Calculated properties

Y₄NiGe₈ (space group Pmm2) was studied in r²SCAN, where its bulk modulus equals 84 GPa.
La₂Ni₂Si (space group Immm) was studied in r²SCAN, where its bulk modulus equals 71 GPa.
Ta₄FeGa (space group P4/mcc) was studied in r²SCAN, where its bulk modulus equals 202 GPa.
Within r²SCAN, CaFeAl₄ (space group Pmma) is found to have a bulk modulus of 73 GPa.
Within r²SCAN, delta-LaB₃O₆ is found to have a bulk modulus of 183 GPa.
Rh₂ZnSi (space group Fm-3m) was studied in r²SCAN, where its bulk modulus equals 234 GPa.
Within r²SCAN, Ba2S3 (space group I41md) is found to have a bulk modulus of 37 GPa.
In the lab, BeTe (F-43m) shows a bulk modulus of 66.8 GPa (zinc blende (B3), powder, 300 K). BeTe (space group F-43m) was studied in r²SCAN, where its bulk modulus equals 59 GPa.
BaMg₅Bi₄ (space group P-3m1) was studied in r²SCAN, where its bulk modulus equals 38 GPa.
Within r²SCAN, HfNi₂Al₅ (space group I4/mmm) is found to have a bulk modulus of 135 GPa.
Within r²SCAN, NaNi4Zn8 (space group I4/mmm) is found to have a bulk modulus of 106 GPa.
double perovskite Ba₂ScTaO₆ was studied in r²SCAN, where its bulk modulus equals 163 GPa.